Computed values

- MgNi2F6 in P-31m: DFT-r2SCAN volume 10.8 Å³/atom
- NaNiIO$_{6}$ in P312: r²SCAN+U+rVV10 hole mass in the lightest direction 5.09 mₑ, hole mass in the heaviest direction 6.74 mₑ, distance from the holes' edge to the other spin's 0.00 eV, holes' distance to the next band at their edge 0.07 eV
- Gd$_{3}$Sc$_{2}$Al$_{3}$O$_{12}$ in P1: DFT-r2SCAN calculated band gap 4.75 eV
- BeCdSi$_{2}$As$_{4}$ in I-4, titanium atom occupying a silicon lattice site (Ti$_{\mathrm{Si}}$): r²SCAN, against HSE06's band edges defect's acceptor level, above the valence-band top 1.17 eV, defect's deepest level, from the nearer band edge 0.63 eV
- YNiB$_{4}$(111) in I4/mmm: RPBE (remark: on (111), next to Ni) barrier to splitting adsorbed H2 in RPBE 0.26 eV, transition-state energy for splitting H2 in RPBE 0.20 eV
- YAgSn in P-62m, (11-20) surface: DFT-r2SCAN surface energy 1.19 J/m2
- YAl3C3 in P63/mmc: r²SCAN+rVV10 bulk modulus 169 GPa
- Gd$_{3}$CuO$_{6}$(131) in Cmc2$_{1}$: r²SCAN+U (remark: may be polar) surface energy 1.13 J/m2
- BiInSe$_{2}$ in C2/m: r²SCAN+rVV10 bulk modulus 40 GPa
- AgSn2Te3 in P-3m1, elements: metals: r²SCAN+rVV10 energy of the cheapest swap of two unlike atoms 0.32 eV
- Pd$_{2}$Cd in Pnma: DFT-r2SCAN formation energy -0.37 eV/atom
- BeIn2SiN4 in I-4: DFT-r2SCAN magnetic moment 0.00 μB/atom
- Rb2HfSe3 in C2/c: r²SCAN+rVV10 density 4.84 g/cm³, energy above competing phases -56 meV/atom, cohesive energy 4.31 eV/atom
- alpha-GeS, indium atom occupying a germanium lattice site (In$_{\mathrm{Ge}}$): r²SCAN+rVV10, against HSE06's band edges defect's donor level, below the conduction-band bottom 1.23 eV, defect's acceptor level, above the valence-band top 0.66 eV, defect's deepest level, from the nearer band edge 0.66 eV, peak of the defect's emission 0.81 eV, defect's classical barrier to capture 0.75 eV
- Pb$_{2}$SiO$_{6}$ in C2/c: DFT-r2SCAN flatness of the equilibrium shape 1.38, share of the equilibrium shape on its main form of face 42 %, mean surface energy of the equilibrium shape 0.46 J/m², formation energy of a 5 nm particle -1.424 eV per atom
- Ni$_{2}$BiS in I4/mmm: r²SCAN+rVV10 shear modulus 29 GPa, Young's modulus 77 GPa
- Ge2Te3 in C2/m: the single-layer tool (HSE06, on r²SCAN+rVV10's structure) band gap of a free layer in HSE06 1.90 eV
- Mg$_{2}$Ge$_{3}$O$_{8}$ in C2/m, neutral missing germanium atom (v$_{\mathrm{Ge}}$), in the germanium-rich limit: DFT-r2SCAN formation energy 9.91 eV
- LaAg$_{2}$Al$_{3}$ in P6/mmm: DFT-r2SCAN density 6.07 g/cm³, energy above competing phases -14 meV/atom, cohesive energy 3.82 eV/atom, states at Fermi level 0.29 per eV per atom
- Nb$_{6}$IrGa in Pm-3: DFT-r2SCAN density 9.94 g/cm³, energy above competing phases 6 meV/atom, cohesive energy 6.43 eV/atom, states at Fermi level 0.83 per eV per atom
- Th3P4-type Ce$_{3}$S$_{4}$: DFT-r2SCAN formation energy -2.40 eV/atom [experiment: formation enthalpy -397 kcal/mol (298 K)]
- Ta$_{2}$Nb$_{2}$C$_{3}$ in R-3m: DFT-r2SCAN formation energy -0.69 eV/atom
- CaGeF$_{6}$ in Fm-3m: a hybrid's calculation of manganese's light (HSE06 ΔSCF on r²SCAN+U's structure, scaled to measurement) energy of Mn²⁺'s emission 2.554 eV
- beta-ZnP$_{2}$, silicon atom occupying a phosphorus lattice site (Si$_{\mathrm{P}}$): the study of a defect (r²SCAN, against HSE06's band edges) defect's formation energy in mid-gap, under the growth that favours it 1.28 eV